Simulation summary

LiF (Fm-3m), (110) surface, 9.9 Å film; r2SCAN; ionization potential: 7.56 eV [observed: LiF (Fm-3m): ionisation energy = 12.3 eV (approximate; called work function, vacuum level to valence band top)]
VCoSi (F-43m), (110) surface, 11.5 Å film; r2SCAN; ionization potential: 4.47 eV
wurtzite gallium monoarsenide (P63mc, #186), (10-10) slab, film 3.4 angstroms in thickness; revPBE+D3(BJ); ionization potential: 5.13 eV [observed: GaAs (F-43m): ionisation energy = 5.47 eV (vacuum-cleaved surface)]
3R-tungsten(IV) sulfide, 2D slab, 1 layer thick; PBE; ionization potential: 5.67 eV [observed: WS2 (R3m): ionisation energy = 5.74 eV (film, 1 layer)]
ordered CdS0.75Se0.25 (P3m1, #156), (11-20) slab, film 4.2 angstroms in thickness; PBE; ionization potential: 6.09 eV
Sb2Se3 (antimony(III) selenide), 2D slab; PBEsol; ionization potential: 5.40 eV
Bi1 Sb3 Se2 Te4, 2D slab; PBEsol; ionization potential: 5.05 eV
Bi1 Sb5 Se6 Te3, 2D slab; HSE06; ionization potential: 5.93 eV